lead bromide (PbBr$_{2}$) in P6$_{3}$mc, No. 186 was studied in GLLB-SC, where its theoretical bandgap equals 4.52 eV. When PbBr2 (Pnma) is measured, the optical gap is 3.97 eV (8 K, polarized reflectance).

An ultrathin sheet of tantalum nickel sulfide (Ta$_{2}$NiS$_{5}$) in Cmcm, No. 63 (2 monolayers) was studied in PBE+D3(BJ), where its theoretical bandgap equals 0.00 eV. In the lab, bulk Ta2NiS5 (Cmcm) shows a band gap of 0.3 eV (single crystal, 15 K, electronic Raman scattering).